First-principles data

DFT (PBEsol) predicts that Y3LaO8 in Cm has an average volume per atom of 13.1 Å³/atom.
SevenNet-0 (machine-learned potential) predicts that InPdAu2Cu in P3m1 has an elastic stiffness constant C44 of 8.51 GPa, a Poisson's ratio (Voigt–Reuss–Hill average) of 0.442, a polycrystalline longitudinal sound velocity of 3.175 km/s, a vt (polycrystal) of 1.022 km/s and a Debye temperature from elastic wave velocities of 130.6 K.
HSE06 hybrid DFT predicts that MgPb4Te4Se in C2/m has a ΔHf of -0.59 eV atom⁻¹.
DD-PBE0+SOC gives GeBi2Te4 in R-3m ([0001] axis strained by -1.5%, remaining dimensions unchanged) (remark: doubtful: the gap is so narrow that the bands may be crossed or inverted) a computed band gap of 0.08 eV. When unstrained GeBi2Te4 (R-3m) is measured, the band gap is 0.18 eV.
HISS+SOC predicts that Pb2NH in P-3m1 has an average DOS within approximately ±0.2 eV of the Fermi level of 0.195 states/eV per atom and an average band velocity magnitude at EF of 6.770 10⁵ m/s.
r2SCAN meta-GGA gives AgNa2Sb in Cmcm a ΔHf of -0.45 eV atom⁻¹.
DFT (PBEsol) predicts that Al2GaBAs4 in Amm2 has an effective mass of electrons of 0.17 m₀.
MS-PBEl predicts that FeB in P-6m2 ((11-20)-plane biaxial strain: +2.25%) has an average DOS within approximately ±0.2 eV of the Fermi level of 0.427 states/eV per atom, an average band velocity magnitude at EF of 3.706 10⁵ m/s, a strain energy per atom of 15.32 meV/atom and an average in-plane stress (tensile positive) of 13.41 GPa.
DFT (PBEsol) predicts that ScRhTe in F-43m (+2.25% biaxial strain in the (001) plane) has a strain energy per atom of 11.98 meV/atom and an average in-plane stress (tensile positive) of 4.064 GPa.
r2SCAN+D4 predicts that TlMgRbF4 in I4mm ((001)-plane biaxial strain: +2.4%) has a strain energy per atom of 5.710 meV/atom and an average in-plane stress (tensile positive) of 2.241 GPa.
rVV10 gives Ge3STe5 in P3m1 (remark: without LO-TO splitting) a highest phonon wavenumber at q = 0 (without LO–TO splitting) of 171 cm⁻¹.
DFT (PBEsol) gives YAlO3 in Pnma (at 9 GPa) a wavenumber of the lowest-lying optical phonon at the Brillouin zone centre (negative if imaginary) of 137.1 cm⁻¹, an average ε∞ of 4.160 and a static refractive index n(0) averaged over directions of 2.040. In experiments on YAlO3 (Pnma) at ambient pressure, the refractive index is 1.97 (mean index). In experiments on YAlO3 (orthorhombic distorted perovskite (Pbnm), Pnma) at ambient pressure, the electronic permittivity is 3.7 (single crystal, along c, 300 K, spectroscopic ellipsometry).
DFT (PBEsol) gives Cs2LiAlF6 in P-3m1 an average volume per atom of 16.4 Å³/atom.
DFT (PBEsol) predicts that Zr4HfSe10 in P-3m1 (remark: doubtful: it includes the strain energy of another functional's geometry) has a ΔHf of -1.34 eV atom⁻¹.
HSE06 hybrid DFT predicts that Li9NSe3 in Pm-3m has a computed direct band gap of 3.217 eV.
r2SCAN meta-GGA predicts that Al4NP2Bi in P-4m2 (in the unit cell of Al4NP2Sb) has a wavenumber of the lowest-lying optical phonon at the Brillouin zone centre (negative if imaginary) of 47.86 cm⁻¹.
r2SCAN+rVV10 predicts that Sn2TiZrC4 in P3m1 has an effective mass of electrons of 0.51 m₀.
HSE06 hybrid DFT predicts that InKSe in Cmcm has an average volume per atom of 31.8 Å³/atom.
HSE06 hybrid DFT predicts that W4NbSc in F-43m (remark: doubtful: it includes the strain energy of another functional's geometry) has a ΔHf of 0.01 eV atom⁻¹.
vdW-DF-C09 gives BaSe in P6_3/mmc a computed band gap of 1.94 eV. In experiments on BaSe (Fm-3m), the band gap is 3.7 eV.
r2SCAN+rVV10 gives VTiSi2C4 in Pm an average DOS within approximately ±0.4 eV of the Fermi level of 0.403 states/eV per atom and an energy of mixing ΔE_mix (reference states: TiSi3C4 and TiV3C4, both in space group Pmm2) of 83.31 meV/atom.
PET-OMAD-S (machine-learned potential) gives Zn4MgO5 in I4/mmm ((100)-plane biaxial strain: +0.75%) an average volume per atom of 9.7 Å³/atom.
DFT (PBEsol) gives Ru3Ir in Imm2 an average volume per atom of 13.5 Å³/atom.
HSE06 hybrid DFT gives CsNaS2 in Imm2 a computed band gap of 2.64 eV.
r2SCAN+SOC gives ZnIrLa in P-6m2 (+2.4% strain applied along the [1-100] axis) an average volume per atom of 22.0 Å³/atom.
GW (G0W0 from HSE06) predicts that AlAsO4 in Cmcm has a computed direct band gap of 6.583 eV.
mBEEF gives InRh2Fe in R-3m (remark: not the ground state) an average DOS within approximately ±0.4 eV of the Fermi level of 0.642 states/eV per atom and a largest atomic spin magnetic moment of 3.490 μ_B.
HSE06 hybrid DFT predicts that ZnPdSr in P-6m2 has an average DOS within approximately ±0.2 eV of the Fermi level of 0.387 states/eV per atom, an average band velocity magnitude at EF of 7.476 10⁵ m/s, a G_VRH of 18.68 GPa, a Hill-averaged Young's modulus of 49.60 GPa, an elastic stiffness constant C11 of 86.52 GPa and an elastic stiffness constant C12 of 54.97 GPa.
r2SCAN meta-GGA gives Ti4Si3Ge in Cm a ρ_calc of 4.807 g/cc, an average nearest-neighbor distance of 2.478 Å, a unit cell dimension a of 7.078 Å, a unit-cell parameter b of 7.227 Å, a lattice parameter c of 5.026 Å and an interaxial angle β in the conventional cell of 110.6 degrees.
r2SCAN+rVV10+SOC gives SnPbSeS in Pmm2 ((100)-plane biaxial strain: +3%) a strain energy per atom of 12.08 meV/atom and an average in-plane stress (tensile positive) of 2.180 GPa.
PET-OMAD-S (machine-learned potential) gives SrCsAs in P4/nmm (remark: without LO-TO splitting) a highest phonon wavenumber at q = 0 (without LO–TO splitting) of 154 cm⁻¹.
HSE06 hybrid DFT gives Mn2Fe3 in Fmmm (remark: doubtful: it relaxed to a cell whose proportions differ from the given one's by over 8%) a total magnetic moment per atom of 3.48 μB per atom.